Simulation summary

DFT-r2SCAN run on Bi2PbZn in P4/mmm (remark: doubtful: it includes the strain energy of another functional's geometry) finished: enthalpy of formation = 0.22 eV atom⁻¹
rMS-RPBEl run on Co2Zn2SnGe in Amm2, 1 + 1 superlattice (remark: doubtful: it includes the strain energy of another functional's geometry) finished: enthalpy of formation = -0.05 eV atom⁻¹
MACE-MPA-0 (machine-learned potential) run on CdPd3 in P63/mmc finished: enthalpy of formation = -0.26 eV atom⁻¹
r2SCAN+D3(BJ) run on 2H-tantalum(IV) sulfide finished: lattice parameter along the a axis = 3.320 Å, lattice parameter c = 12.10 Å, density = 7.046 g/cc, mean nearest-neighbour distance = 2.466 Å, average distance from Ta to its 6 nearest neighbors = 2.466 Å; vs observed: a = 3.315, c = 12.06 Å (powder XRD), density = 6.86 g/cm³ (hexagonal)
WC run on Nb2Ta2AlGa in P-6m2, 1 + 1 superlattice (remark: doubtful: it includes the strain energy of another functional's geometry) finished: enthalpy of formation = -0.18 eV atom⁻¹
optB88-vdW run on Ca2GePd4Si2Sn in P4mm, 2 + 2 superlattice (remark: doubtful: it includes the strain energy of another functional's geometry) finished: enthalpy of formation = -0.62 eV atom⁻¹
DFT-r2SCAN run on GeZr2 in I4/mcm finished: density of states within about 0.4 eV of the Fermi energy = 0.517 states/eV per atom
v2-sregTM run on FeNb2 in I4/mmm finished: magnetization M = 0.27 μB per atom
PET-OMAD-S (machine-learned potential) run on Au4BiIn2Sb in Amm2, 1 + 1 superlattice finished: volume per atom = 21.7 A^3/atom
MS2 run on Nb6GaPt in Pm-3 finished: density of states within about 0.4 eV of the Fermi energy = 1.162 states/eV per atom
LAK run on Cs2GeI6Sn in Fm-3m, 1 + 1 superlattice (remark: doubtful: it includes the strain energy of another functional's geometry) finished: enthalpy of formation = -1.10 eV atom⁻¹
DFT-r2SCAN run on Cu5In2Ir5 in P2/c, 2 + 2 superlattice finished: enthalpy of formation = 0.23 eV atom⁻¹